Computed values

| Crystal | Space group | Functional | Mean atomic volume [Å^3/atom] | experimental value |
|---|---|---|---|---|
| Ba$_2$NH | R$\bar{3}$m, #166 | r²SCAN | 23.5 | - |
| Al$_3$LiCO$_3$ | Cmc2$_1$, #36 | r²SCAN | 10.7 | - |
| ZrICl | C2/m, #12 | r²SCAN+rVV10 | 27.0 | - |
| TaSi2 | I4/mmm | r²SCAN+rVV10 | 14.4 | TaSi2 (P6422): volume 14.47 Å³/atom (diffraction) |
| LiMgAs (lithium magnesium arsenide) | F$\bar{4}$3m, #216 | HSE | 19.5 | - |
| CsCd$_2$Sb$_2$ (cesium cadmium antimonide) | I4/mmm, #139 | r²SCAN | 35.0 | - |
| Lu2RuZn | P4/mmm | r²SCAN | 19.4 | - |
| ScSF | Pmmn, #59 | r²SCAN+D4 | 18.7 | - |
| Be(ClO2)2 | C2 | r²SCAN | 15.7 | - |
| Li$_5$BaCu$_4$ intermetallic | P6mm, #183 | r²SCAN | 20.5 | - |
| Ti$_2$CuSb$_3$ (titanium copper antimonide) | P$\bar{4}$m2, #115 | r²SCAN | 19.8 | volume 22.18 Å³/atom (diffraction) |
| Th3InC | Pm-3m | GGA-PBEsol | 25.4 | - |
| Mg$_2$NiH$_4$ (magnesium nickel hydride) | I4$_1$/a, #88 | r²SCAN | 11.3 | Mg2NiH4 (C2/m): volume 9.81 Å³/atom (diffraction) |
| AlPBr$_4$Cl$_4$ | P$\bar{4}$m2, #115 | r²SCAN | 31.7 | - |
| Y$_4$O$_5$Cl$_2$ | R$\bar{3}$m, #166 | r²SCAN+D4 | 16.6 | - |
| marcasite-type RuAs2 | Pnnm | r²SCAN+rVV10 | 16.7 | volume 16.61 Å³/atom (diffraction) |
| BaCd | Pm-3m | r²SCAN+rVV10 | 37.0 | - |
| Mo$_3$MgSeS$_3$ | P$\bar{1}$, #2 | r²SCAN | 18.8 | - |
| CsSb$_2$ClF$_6$ | Cm, #8 | r²SCAN+rVV10 | 19.4 | - |
| Si$_2$H$_2$BrCl | Pm, #6 | optB86b-vdW | 21.5 | - |
| RbCd$_4$As$_3$ (rubidium cadmium arsenide) | P4/mmm, #123 | r²SCAN+rVV10 | 26.4 | RbCd4As3 (R-3m): volume 26.70 Å³/atom (200 K, diffraction) |
| Fe$_2$Be$_3$Zn intermetallic | R$\bar{3}$m, #166 | GGA-PBE | 9.8 | - |
| Hg$_2$HfCl$_6$ (mercury hafnium chloride) | P$\bar{1}$, #2 | HSE06+D3 | 25.5 | - |
| UBaO$_2$Br$_6$ | P1, #1 | r²SCAN | 33.5 | - |